Calculated properties

Compound; Space group; Case; experiment; Theory; Remark; Result
Al₈CuMo₂Ni; P4/mmm; -1.2% biaxial strain in the (100) plane; -; DFT-r2SCAN; -; volume 17.1 Å³ per atom
TaPtS4; P2/m; -; -; PBE+D3(BJ); -; density of states within about 0.2 eV of the Fermi level 0.573 states/eV per atom
ThNi2; P6/mmm; -; -; DFT-r2SCAN; -; "density of states within about 0.2 eV of the Fermi level 1.101 states/eV per atom; mean Fermi velocity 3.003 10⁵ m/s"
CdO₄Zn₃; Pm; -1.5% biaxial strain in the (001) plane; -; DFT-r2SCAN; -; mean electron mass 0.14 electron masses
S₂Se₄Ti₂V; P3m1; -; -; DFT (LDA); -; net moment 0.08 μB per atom
Ge₅HfN₈; I-4; -; -; revTPSS; -; mean electron mass 0.19 electron masses
Ir5B4; P63/mmc; -; -; PET-OMat-S (machine-learned potential); -; lowest optical phonon at the zone centre (negative if imaginary) 51.72 cm⁻¹
NiAuIn; P63/mmc; -; -; DFT-PBEsol; -; volume 16.4 Å³ per atom
Pt; Fm-3m; -; C44 76.5 GPa (single crystal, 300 K), Poisson's ratio 0.39 (298 K), longitudinal speed of sound 4.08 km/s (polycrystal), transverse speed of sound 1.67 km/s (298 K), Debye temperature 225 K; DFT-PBEsol; -; "elastic constant C44 76.92 GPa; Poisson's ratio (Hill average) 0.395; longitudinal speed of sound in a polycrystal 4.198 km/s; transverse speed of sound in a polycrystal 1.752 km/s; elastic Debye temperature 239.4 K"
CoWP; Pnma; +3% uniaxial strain along [010]; -; DFT-r2SCAN; -; density of states within about 0.4 eV of the Fermi level 0.577 states/eV per atom
AlAs₆In₅; Cm; -; -; DFT-r2SCAN; -; mean distance from the As site to its 4 nearest neighbours 2.614 Å
alpha2-GaTi₃; -; +0.75% uniaxial strain along [11-20]; -; DFT-r2SCAN; without LO-TO splitting; top optical phonon 295 cm⁻¹
CuS; P42/mmc; +3% uniaxial strain along [110], other dimensions held; -; PBE+D4; -; "density of states within about 0.2 eV of the Fermi level 0.394 states/eV per atom; mean Fermi velocity 6.165 10⁵ m/s; energy relative to the unstrained cell 3.981 meV/atom; uniaxial stress, positive in tension 2.254 GPa"
AgCl₈CuSc₂; P-4; +1.5% biaxial strain in the (110) plane; -; DFT-PBEsol; -; "energy relative to the unstrained cell 0.275 meV/atom; mean in-plane stress, positive in tension 0.183 GPa"
Ge₂Si₅Sn₃; Cm; +1% biaxial strain in the (001) plane; -; DFT-PBEsol; -; "energy relative to the unstrained cell 1.705 meV/atom; mean in-plane stress, positive in tension 1.193 GPa"
ZrMoN2; P-3m1; on the lattice of NbMoN2; -; DFT-r2SCAN; -; density of states within about 0.2 eV of the Fermi level 0.263 states/eV per atom
Mn₃NiN (manganese nickel nitride); Pm-3m; -; a = 3.881 Å (295 K, neutron powder diffraction); DFT-PBEsol; -; "lattice constant a 3.729 Å; density 7.606 g/cm³; mean distance to the nearest neighbour 2.019 Å; shortest distance from Mn to its first shell of neighbours 1.865 Å; longest distance from Mn to its first shell of neighbours 1.865 Å"
Ga8P3NAs4; R3m; +1.5% biaxial strain in the (0001) plane, other dimensions held; -; MACE-MPA-0 (machine-learned potential); -; "energy relative to the unstrained cell 5.068 meV/atom; mean in-plane stress, positive in tension 2.508 GPa"
BaSrTi₂O₆ (BST 50/50); Amm2; +1% biaxial strain in the (010) plane, other dimensions held; -; rev-vdW-DF2; -; mean electron mass 0.67 electron masses
Sr₂AlTaO₆ (strontium aluminum tantalate); P4/mmm; +1.5% biaxial strain in the (110) plane; -; HSE06@PBE; -; theoretical smallest direct gap 3.487 eV
BrCa₂ClH₂; P4mm; -3% biaxial strain in the (001) plane; -; PBE+D3(BJ); -; "lattice constant a 3.692 Å; lattice constant c 7.683 Å; density 3.132 g/cm³; mean distance to the nearest neighbour 2.473 Å; shortest distance from H to its first shell of neighbours 2.250 Å; longest distance from H to its first shell of neighbours 2.288 Å"
CaHCl (calcium hydride chloride); P6₃/mmc; -; -; DFT-PBE; without LO-TO splitting; top optical phonon 1036 cm⁻¹
Al₃GaIn₂P₆; Cm; -; -; DFT-PBE; -; volume 22.6 Å³ per atom
CoAgRu; I4mm; -; -; SevenNet-0 (machine-learned potential); without LO-TO splitting; top optical phonon 251 cm⁻¹